Simulation summary

tetragonal In$_{2}$PAs in P$\bar{4}$m2, no. 115, (001) in-plane biaxial strain of +3%, no out-of-plane cell relaxation / PBE (remark: without LO-TO splitting) / highest-frequency Γ mode without LO–TO splitting: 260 cm^-1
SiGe in Pmma, +2% biaxial strain in the (010) plane / MACE-MPA-0 (machine-learned potential) (remark: without LO-TO splitting) / highest-frequency Γ mode without LO–TO splitting: 386 cm^-1; vs expt.: Si0.5Ge0.5 (diamond-type random alloy, Fd-3m): highest zone-centre phonon = 490 cm⁻¹ (film, 300 K, Raman scattering)
tetragonal NbIrAl$_{2}$ in I$\bar{4}$m2, no. 119 / MACE-MPA-0 (machine-learned potential) (remark: without LO-TO splitting) / highest-frequency Γ mode without LO–TO splitting: 316 cm^-1
cubic MgCdGa$_{4}$O$_{8}$ in F$\bar{4}$3m, no. 216 / LDA (remark: without LO-TO splitting) / highest-frequency Γ mode without LO–TO splitting: 753 cm^-1
tetragonal KNa$_{2}$AsO$_{4}$ in I$\bar{4}$2m, no. 121 / PBEsol (remark: without LO-TO splitting) / highest-frequency Γ mode without LO–TO splitting: 770 cm^-1
tetragonal SiGe$_{3}$ in P$\bar{4}$m2, no. 115, (001) in-plane biaxial strain of +3.6%, no out-of-plane cell relaxation / LDA (remark: without LO-TO splitting) / highest-frequency Γ mode without LO–TO splitting: 375 cm^-1
orthorhombic FePt$_{2}$Ni in Pmmm, no. 47 / EAM (force field) (remark: without LO-TO splitting) / highest-frequency Γ mode without LO–TO splitting: 240 cm^-1
MgAgAs-type TiPtGe, (111) in-plane biaxial strain of +1%, no out-of-plane cell relaxation / PET-MAD-S 1.6 (machine-learned potential) (remark: without LO-TO splitting) / highest-frequency Γ mode without LO–TO splitting: 243 cm^-1
tetragonal Ba$_{5}$Ge$_{3}$H in I4/mcm, no. 140 / PET-OMAD-S (machine-learned potential) (remark: without LO-TO splitting) / highest-frequency Γ mode without LO–TO splitting: 705 cm^-1
wurtzite ZnS in P6$_{3}$mc, no. 186 / PBEsol (remark: without LO-TO splitting) / highest-frequency Γ mode without LO–TO splitting: 337 cm^-1; vs expt.: ZnS (F-43m): highest zone-centre phonon = 277.5 cm⁻¹ (16 K, Raman scattering)
SrNaIn2 in Fm-3m, -1.6% uniaxial strain along [110] / PBE (remark: without LO-TO splitting) / highest-frequency Γ mode without LO–TO splitting: 147 cm^-1
rock-salt CdS in Fm$\bar{3}$m, no. 225 / SevenNet-l3i5 (machine-learned potential) (remark: without LO-TO splitting) / highest-frequency Γ mode without LO–TO splitting: 111 cm^-1; vs expt.: CdS (F-43m): highest zone-centre phonon = 246 cm⁻¹ (film, 4.1 nm, 100 K, in situ resonant Raman)
Hf2ZrSi3O12 in P1 / SevenNet-l3i5+D3(BJ) (machine-learned potential) (remark: without LO-TO splitting) / highest-frequency Γ mode without LO–TO splitting: 1052 cm^-1
anatase-type ZrO$_{2}$, in the unit cell of SnO$_{2}$ / PBEsol (remark: without LO-TO splitting) / highest-frequency Γ mode without LO–TO splitting: 621 cm^-1; vs expt.: unstrained ZrO2 (monoclinic, P21/c): highest zone-centre phonon = 757 cm⁻¹ (highest Raman-active mode, Raman spectroscopy)
Sr2SnRuO6 in I4/m / MACE-MPA-0 (machine-learned potential) (remark: without LO-TO splitting) / highest-frequency Γ mode without LO–TO splitting: 681 cm^-1
tetragonal K$_{3}$TaO$_{8}$ in I$\bar{4}$2m, no. 121, +1.5% (001) biaxial strain / PBEsol (remark: without LO-TO splitting) / highest-frequency Γ mode without LO–TO splitting: 899 cm^-1; vs expt.: unstrained K3TaO8 (I-42m): highest zone-centre phonon = 833 cm⁻¹ (powder, room-temperature Raman)